DFT (PBEsol) gives Zr5C2N3 [R-3m] a formation energy from the elements of -1.59 eV per atom.
PET-OMAD-S+D3(BJ) (machine-learned potential) gives Ir2ZnB2 [I4/mmm] a mean atomic volume of 10.7 A^3/atom. When it is measured, the volume is 11.08 Å³/atom (diffraction).
PBE+U predicts that ordered Cs0.5K1.5CrF6 [P-4m2] has a largest atomic spin magnetic moment of 2.010 μB.
GLLB-SC predicts that ordered Ge0.5Si0.5P [P3m1] (at a pressure of 0.5 GPa) has a harmonic average of the effective mass of holes over crystal directions of 0.471 m0.
PET-OMAD-S (machine-learned potential) predicts that PbGeSi4N8 [R3m] has a B_0 of 241 GPa.
DFT (PBE) predicts that CoRh2CuAl8 [Cmmm] ((100) in-plane biaxial strain of -2%) has a calculated energy band gap of 0.00 eV.
DFT-LDA predicts that InVP2Cl2 [Pm] (-1% biaxial strain in the (100) plane) has a largest atomic spin magnetic moment of 2.083 μB.
DFT (PBEsol) predicts that CsTlAs2F12 [P-1] ((001) in-plane biaxial strain of -1.2%) has a CBM effective mass of 1.13 m0.
HSE06@PBE gives MgZnW2O8 [P2] (+1% uniaxial strain along [001]) a calculated smallest direct gap of 5.015 eV.
r2SCAN meta-GGA gives ZrSiO4 [C2/m] a mean atomic volume of 12.2 A^3/atom. Measurements on ZrSiO4 (I41/amd) find a volume of 10.90 Å³/atom (diffraction).
DFT (PBE) predicts that YLuAl2O6 [P-3m1] ((10-10) in-plane biaxial strain of +0.8%) has a CBM effective mass of 0.38 m0.
revPBE predicts that hafnium oxide [Pbca] has a low-frequency dielectric constant of 20.8. Measurements on HfO2 (phase not stated) find a static permittivity of 25 (gate dielectric).
PBE0@PBE gives Ba2Zr6BCl17 [I4/m] (at 1 GPa) a calculated smallest direct gap of 2.442 eV.
HSE06@PBE predicts that ordered WS1.5Se0.5 [Pmn21] has a calculated smallest direct gap of 1.946 eV.
DFT (PBEsol) gives potassium niobate [Amm2] ((100) in-plane biaxial strain of -2.25%) a distance from oxygen to the furthest atom in its first coordination sphere of 2.004 Å and a perpendicular strain ε_⊥ along the (100) normal of 1.076 %.
LDA (VWN) gives Ag5CuSn6 [P-3m1] (-1.5% (0001) biaxial strain, out-of-plane dimension fixed) a calculated energy band gap of 0.00 eV.